NaCl-type AgI / GGA-PBEsol / volume: 26.8 Å³/atom; vs observed: AgI (P6mm): volume = 34.45 Å³/atom (diffraction)
BeHg2Zn2Se5 (I-4m2) / vdW-DF-cx / volume: 23.9 Å³/atom
Ta4WRu3 (I4/mmm) / SevenNet-l3i5 (machine-learned potential) / volume: 16.3 Å³/atom
CdPb3Sn2Se6 (Pm), at a pressure of 3 GPa / GGA-PBEsol / volume: 25.4 Å³/atom
Ti3C2 (P-3m1) / LDA / volume: 11.5 Å³/atom
ZnTe (C2/m) / rVV10 / volume: 28.8 Å³/atom; vs observed: ZnTe (F-43m): volume = 28.08 Å³/atom (diffraction)
MgGeN2 (R3m) / AM05 / volume: 12.3 Å³/atom
Rb3Li2I5 (Immm) / HSE / volume: 39.2 Å³/atom
Cs2YbCl4 (I4/mmm), -0.75% isotropic strain within the (001) plane / r²SCAN / volume: 35.4 Å³/atom
cubic KTaO3, uniaxial [110] strain of +1.5% / r²SCAN / volume: 12.9 Å³/atom; vs observed: unstrained KTaO3 (Pm-3m): volume = 12.69 Å³/atom (298 K, diffraction)
Zr2O (Pnnm) / r2SCAN+SOC / volume: 15.9 Å³/atom
MgAg2PbSe4 (I-42m) / HSE / volume: 28.3 Å³/atom
NbAs2 (C2/m), -3% isotropic strain within the (100) plane / HISS+SOC / volume: 16.8 Å³/atom; vs observed: unstrained NbAs2 (C2/m): volume = 18.01 Å³/atom (295 K, diffraction)
CrIr (Pmma) / PET-OMAD-S (machine-learned potential) / volume: 12.6 Å³/atom
Cd3Zr (P4/mmm) / LDA / volume: 19.7 Å³/atom; vs observed: volume = 20.99 Å³/atom (diffraction)
La2NbAsO8 (I-4m2), +1% biaxial strain in the (100) plane / BEEF-vdW / volume: 16.5 Å³/atom
ZrCu2Zn (Fm-3m) / LDA / volume: 13.6 Å³/atom; vs observed: volume = 14.75 Å³/atom (diffraction)
CdVAlO4 (Imma) / CHGNet 0.3.0 (machine-learned potential) / volume: 11.6 Å³/atom
ordered MgHf0.5Zr0.5N2 (P2/m), +3.6% isotropic strain within the (010) plane / GGA-PBEsol / volume: 11.9 Å³/atom
RhSn2 (Fm-3m), +1% isotropic strain within the (001) plane / WC / volume: 21.4 Å³/atom; vs observed: unstrained RhSn2 (I4/mcm): volume = 19.37 Å³/atom (diffraction)
Ca2LaNi (P4mm) / vdW-DF-cx / volume: 28.9 Å³/atom
ordered Mg0.25Cd0.25Zn0.5S (I-42m), uniaxial [110] strain of -0.75% / rMS-RPBEl / volume: 22.3 Å³/atom
Lu4PAsBiSb (P2/m) / HSE / volume: 25.4 Å³/atom
Na2LaBiTeS3 (Pm), uniaxial [001] strain of -0.5% / r2SCAN+rVV10+SOC / volume: 26.5 Å³/atom